Calculated properties

[HSE06 hybrid DFT] K2SnTeO6 (R3), neutral O vacancy (site 2 of 2), 30-atom cell: mean outward displacement of first-shell atoms from the defect site = 0.112 Å, greatest distance moved by any host atom = 0.367 Å
[r2SCAN+D3(BJ)] alpha-uranium(VI) oxide (10-10) surface (P-3m1, no. 164), t_film = 19.5 Å: theoretical minimum direct band gap = 2.000 eV [experiment: bulk UO3 (P21): band gap = 2.17 eV (experimental value quoted from Idriss)]
[r2SCAN meta-GGA] Sc3CoAg2 (Cmmm), neutral Sc vacancy (14-fold site), 36-atom cell, from the pure elements: formation energy E_f = 1.4 eV
[r2SCAN+SOC] Ta5Mo4 (P-3m1): mean density of states in a window of roughly ±0.4 eV centred on EF = 0.792 states/eV per atom
[DFT-LDA] MnCuSrTe3 (010) surface (P21/m, no. 11), t_film = 8.3 Å (remark: doubtful: it includes the strain energy of another functional's geometry): surface formation energy = 0.6 J/m2
[DFT (PBEsol)] ScCoP (Pnma), (010) surface, 5.6 Å film: work function = 4.0 eV
[N12] ZnPdYb (001) surface (Pnma, no. 62), t_film = 11.7 Å (remark: doubtful: it includes the strain energy of another functional's geometry): surface formation energy = 1.2 J/m2
[HSE06 hybrid DFT] Sn4Au3 (C2/m, no. 12): mean density of states in a window of roughly ±0.2 eV centred on EF = 0.331 states/eV per atom
[N12-SX] BiGaO3 (Pnma), (001) surface, 10.8 Å film (remark: doubtful: the cells may differ in a second way, such as a distortion that only some of them made, so their differences needn't come from the stated change): theoretical energy band gap = 3.7 eV
[HSE06 hybrid DFT] Ru2CuO6 (P42/mnm), (100) surface, 9.0 Å film (remark: doubtful): theoretical minimum direct band gap = 0.269 eV
[PET-OMAD-S (machine-learned potential)] TaTi2Zr3N6 (010) surface (C2/m, no. 12), t_film = 4.7 Å: surface formation energy = 2.7 J/m2
[HSE12s] ZrCo2Al (Fm-3m): mean density of states in a window of roughly ±0.2 eV centred on EF = 0.329 states/eV per atom, DOS spin polarization near EF = -26.14 %, highest spin magnetic moment among all atomic sites = 1.793 Bohr magnetons
[PBEsol+DMFT] Al3PtRu2 (010) surface (Cmmm, no. 65), t_film = 12.6 Å: largest local d moment surviving at long times in the paramagnet = 0.117 Bohr magnetons, maximum equal-time d-shell moment = 1.418 Bohr magnetons, quasi-particle mass in units of the bare band mass = 1.138
[r2SCAN meta-GGA] IrSn2 (Fm-3m), (311) surface, 5.7 Å film: theoretical energy band gap = 0.0 eV [experiment: bulk IrSn2 (Fm-3m): band gap = 0 eV (a metal, no gap)]
[DFT-LDA] AlGaCu (100) surface (P4/nmm, no. 129), t_film = 16.3 Å: work function = 4.7 eV
[r2SCAN meta-GGA] SrLaAg2Ge2 (P-3m1): lattice constant a = 4.499 Å, lattice constant c = 8.556 Å, mass per unit volume = 6.506 g/cm³, mean nearest-neighbour distance = 2.840 Å, minimum interatomic distance = 2.602 Å